First-principles data

1. Ta₄GaSe₉ (P3m1): r2SCAN+D4 volume 29.8 Å³ per atom
2. GaMn₂O₆ (Pnnm): r2SCAN volume 9.5 Å³ per atom
3. Ti3Au2ZnGa6 (P4/mmm): r2SCAN+rVV10 volume 15.4 Å³ per atom
4. CdI2-type germanium(IV) sulfide: r2SCAN+rVV10 volume 19.8 Å³ per atom; vs experiment: GeS2 (I-42d): volume = 22.88 Å³/atom (diffraction)
5. CsZr4N5 (P63/mmc): r2SCAN+rVV10 volume 14.1 Å³ per atom
6. Ta₃Zr₃Al₄N₁₂ (R3̄m): r2SCAN volume 11.3 Å³ per atom
7. Sn₁₅Cd₈TcMg₈As₃₂ (P4̄): r2SCAN+rVV10 volume 27.4 Å³ per atom
8. Ga₉Cd₂Ca₃ (Immm): r2SCAN volume 20.4 Å³ per atom
9. NiTiSb (F4̄3m): r2SCAN volume 17.3 Å³ per atom; vs experiment: volume = 16.92 Å³/atom (diffraction)
10. SnGeClF₃ (Aem2): r2SCAN+rVV10 volume 18.9 Å³ per atom
11. RbPb26Se26F (Cm): HSEsol volume 28.5 Å³ per atom
12. Ca5Si2Sb (I4/mcm): r2SCAN volume 27.8 Å³ per atom
13. Co₃Th (P2₁/m): r2SCAN volume 16.1 Å³ per atom
14. Zr₂GaSbSe₂ (P4̄m2): r2SCAN volume 20.6 Å³ per atom
15. Al₂Ru₄CsAs₂ (P4/mmm): r2SCAN volume 19.6 Å³ per atom
16. Ru₄Lu₃Ge₁₃ (Pm3̄n): PBEsol volume 17.5 Å³ per atom
17. Co₃NbTa₂Si₃ (Pnma): r2SCAN volume 13.1 Å³ per atom
18. Sc2Ru3RhAl4 (P4/mmm): r2SCAN volume 14.8 Å³ per atom
19. V₃CuO₉ (C2/c): r2SCAN volume 14.5 Å³ per atom
20. AlBe₃N₃ (P6₃/mmc): r2SCAN volume 7.2 Å³ per atom
21. AuSr₁₆Tl₁₅Br₃₂Cl₁₆ (P1): r2SCAN+rVV10 volume 33.0 Å³ per atom
22. TaInSe₂ (P6̄m2): r2SCAN+rVV10 volume 23.4 Å³ per atom
23. InNi₃As (P6̄m2): r2SCAN volume 14.1 Å³ per atom
24. Cu₃₁LaO₄₈ (R3): r2SCAN+U volume 9.6 Å³ per atom